Crystal, Space group, Case, Functional, Remark, Result, measured
IrN2, P2_1/c, uniaxial strain ε = +0.75% along [100], HSE06, without LO-TO splitting, maximum zone-center phonon frequency (no LO-TO splitting) 963 1/cm, -
Li2O, Fm-3m, -4.5% biaxial strain in the (110) plane, r2SCAN, -, cell volume per atom 7 Å³/atom, unstrained Li2O (Fm-3m): volume 8.26 Å³/atom (diffraction)
Zr2S, P6_3/mmc, -, LDA, -, cell volume per atom 19 Å³/atom, -
ZrTa2CN2, P3m1, -, r2SCAN, without LO-TO splitting, maximum zone-center phonon frequency (no LO-TO splitting) 624 1/cm, -
VRuAgZn, F-43m, -, HSE06, -, E_f 0.0 eV per atom, -
Ta2BaAs2O11, R-3m, -, HSE06, without LO-TO splitting, maximum zone-center phonon frequency (no LO-TO splitting) 1083 1/cm, -
TiAg3F7, Cm, -, r²SCAN+D3(BJ)+SOC, -, electron effective mass 0.74 m₀, -
Zn2BeMgTe4, R3m, -, r2SCAN, -, cell volume per atom 28 Å³/atom, -
MnNiLaGe2, F222, -, PBEsol, -, lattice parameter along the a axis 5.868 Å; unit cell dimension b 5.884 Å; lattice parameter c 10.16 Å; mass per unit volume 7.532 g/cc; average distance from each atom to its closest neighbor 2.575 Å; average bond length from Ni to its 4 closest atoms 2.415 Å, -
Au4AgSn3, Pmm2, +1% uniaxial strain along [001], r2SCAN, -, lowest zone-centre optic mode frequency (negative when imaginary) 27.50 1/cm, -
PbGe4Si, P3m1, -, PBEsol, -, E_f 0.2 eV per atom, -
Hg2SiTe4, I-42m, -, PBEsol, -, E_f -0.1 eV per atom, -